First-principles data

crystal & space group & case & functional & remark & result & expt. \\
\hline
reaction Mo(N(CH3)2)4(g) + 8/3 NH3(g) → Mo(s) + 10/3 N2(g) + 8 CH4(g) & - & - & rev-vdW-DF2 & this method missed its lab check, putting depositions too far uphill & electronic energy change of the reaction, ΔE -3.58 eV; free energy of reaction, ΔGr, at 200 °C and a partial pressure of 1 bar for each gas -9.31 eV; free energy of reaction, ΔGr, at 300 °C and a partial pressure of 1 bar for each gas -10.35 eV; free energy of reaction, ΔGr, at 400 °C and a partial pressure of 1 bar for each gas -11.38 eV & - \\
Pb2BiAuTe2S3 & Pmmn & axes a < c < b & r²SCAN & without dispersion, so weakly bound layers or chains may lie too far apart & unit-cell parameter a 4.100 angstrom; unit-cell parameter b 12.461 angstrom; lattice constant c 9.581 angstrom & a = 4.1, b = 12.372, c = 9.344 Å (293 K, diffraction, on the paper's own axes) \\
reaction TaH3Cp2* → TaH3(Cp)* + (Cp)* on Si-terminated TaSi2(10-12) & - & - & harmonic transition-state theory on rev-vdW-DF2 & this method missed its lab check on barriers; it probably has a faster way to split; DFT didn't follow the whole path & log10 of the forward rate coefficient in s⁻¹ at 200 °C 4.0; log10 of the forward rate coefficient in s⁻¹ at 300 °C 5.6; log10 of the forward rate coefficient in s⁻¹ at 400 °C 6.7; common logarithm of the reaction probability per molecule striking the surface from the gas at 300 °C -0.5 & - \\
amorphous Si44N62H26 (a model of SiN:H at 20 at.% H concentration) & - & one triplet O2 molecule, most favorable site in one cell, center to nearest glass atom 2.2 Å before insertion, shortest contact after insertion 2.39 Å for O–H & r²SCAN+rVV10 & not checked against measurements; the glass is a bond-switching model; the search can miss sites where the gas takes an electron or reacts & solution energy (relative to the free gas, negative if bound) -0.07 eV; zero-point correction to the dissolution energy 0.03 eV & - \\
the gas-phase ion-pair formation e⁻ + Si(OH)(OEt) → Si(OH)⁺ + OEt⁻ + e⁻ & - & - & CCSD(T)//ωB97X-D3(BJ) & not checked against measurements & 0 K thermochemical threshold energy 9.83 eV & - \\
wurtzite GaN & P63mc & Al on Ga's site next to interstitial F, charge +1, atom: F with 1 N at 1.54 Å and 1 Al at 1.79 Å, part of the defect & r²SCAN ΔSCF & such values missed their lab check, which had only other elements & ΔEB(F 1s) relative to F_N (q = +2) 0.06 eV; initial-state F 1s binding-energy shift with respect to the F_N defect with charge +2 0.22 eV; final-state relaxation contribution to the F 1s BE shift (reference: F on the N sublattice at charge +2) -0.16 eV & - \\
rutile-phase TiO2 containing 2 Al in place of Ti and 1 vacant O site per 8 formula units & - & most stable configuration found, (001)-oriented film, -2% in-plane biaxial strain, Cm symmetry, axes of the ideal rutile cell, a ≤ b, monodomain, fixed strain, 0 K & PBEsol & the same calculation in r2SCAN+rVV10 missed its lab check; r2SCAN+rVV10 missed a lab check of how strain shifts anatase's soft mode; undoped rutile TiO2 comes out much too soft & out-of-plane induced polarization at 1 MV/cm (softer sense) 6.55 μC/cm2; dielectric energy storage density under 1 MV/cm perpendicular to the film for the softer field sign 3.30 J/cm³ & - \\
bare (-111) surface of monoclinic HfO2 & - & surface Hf atom (bonded to H and 6 O; 1.3 Å below the adsorbate-free surface's top heavy atom) beside reacted SiH3(NiPr2) (split into C6H16NSi (on O) and H (on Hf)), adsorbed at an areal density of 0.76/nm² & r²SCAN on r²SCAN+rVV10 geometries & other products may be lower & ground-state partial charge on Hf from Bader analysis 2.56 e; QTAIM charge of Hf in the presence of the core hole, including the hole's charge 2.64 e & - \\
Ni2ScAl & Fm-3m & - & PBEsol & not checked against measurements & ballistic conductance per unit area across the (001) plane 0.713 ×10¹⁵ S/m²; ballistic conductance per unit area across the (110) plane 0.849 ×10¹⁵ S/m²; ballistic conductance per unit area across the (111) plane 0.935 ×10¹⁵ S/m²; direction-averaged specific Sharvin conductance 0.846 ×10¹⁵ S/m² & - \\
bare tungsten(110) & - & reaction HfCl4 → HfCl3* + Cl* at a full inhibitor layer of 2,2,6,6-tetramethyl-3,5-heptanedione (enol) (bound by Hthd → C11H19O2* + ½ H2; 1.3 per nm²), less one molecule per cell,, in-plane cell area 1.48 nm², pressure of the gas 10 Pa & transition-state theory on r²SCAN+rVV10 & not checked against measurements; with estimated vibrations & activation energy for reaction out of the adsorbed state from the Arrhenius equation at 250 °C 0.29 eV; lg(A/s⁻¹) for the forward reaction of the adsorbed reactant, T = 250 °C 13.1; log10 k_fwd (k_fwd in s⁻¹, adsorbed reactant) at 250 °C 10.3; log10(k_−1/s⁻¹) for the reverse step at 250 °C 11.1; log10 of the forward rate per site in s⁻¹ at 250 °C, ignoring the reverse reaction 4.1 & - \\
the reaction Ti(Cp)* + H* → Ti* + CpH* on N/Ti-terminated TiN(100) & - & - & harmonic transition-state theory on RPBE//rev-vdW-DF2 & a lower minimum lies just before the saddle & 200 °C forward rate constant per site at unit coverages, log10(k/s⁻¹) -15.6; 300 °C forward rate constant per site at unit coverages, log10(k/s⁻¹) -10.7; 400 °C forward rate constant per site at unit coverages, log10(k/s⁻¹) -7.2 & - \\
vanadium trialuminide & I4/mmm & random vacancies on the Al sublattice, D022 structure, 6.2 per 100 lattice sites, or 8% of the Al sites, begun with parallel moments & PBEsol & a cell changed shape, which a film might not allow & calculated density 3.68 g cm⁻³; relative volume difference from the pristine crystal with the same number of sites (uncertain by 0.5 percentage points or more) -2.0 % & - \\
pair of neutral Br and Ag atoms in vacuum & - & lowest-lying state found, measured from the free-atom dissociation limit & scalar-relativistic CCSD(T) & not checked against measurements & pair interaction energy at an interatomic distance of 1 Å 183.2 eV; pair interaction energy at an interatomic distance of 1.1 Å 113.1 eV; pair interaction energy at an interatomic distance of 1.2 Å 70.79 eV; pair interaction energy at an interatomic distance of 1.3 Å 44.58 eV; pair interaction energy at an interatomic distance of 1.4 Å 27.87 eV; pair interaction energy at an interatomic distance of 1.5 Å 16.99 eV & - \\
gaseous SeMe(SiH3) & - & name: methyl(silyl)selenium & CCSD(T)//ωB97X-D3(BJ) & not checked against measurements & vertical IP 8.83 eV; IP_ad 8.58 eV; EA_ad (anion is a loosely bound fragment complex) 0.06 eV; VDE of the anion (dissociated into weakly bound fragments) 2.77 eV & - \\
L12 scandium trialuminide & - & substitutional Co impurity at the Sc site (CoSc) & RPBE & not checked against measurements & rate of change of the formation energy with uniaxial-stress tensile strain along [100], highest value over orientations 44 meV/% & - \\
the gas-phase dissociation Si(iPr)F2⁺ → SiF2 + iPr⁺ & - & - & ωB97M-V//ωB97X-D3(BJ) & not checked against measurements & dissociation energy at 0 K 1.27 eV & - \\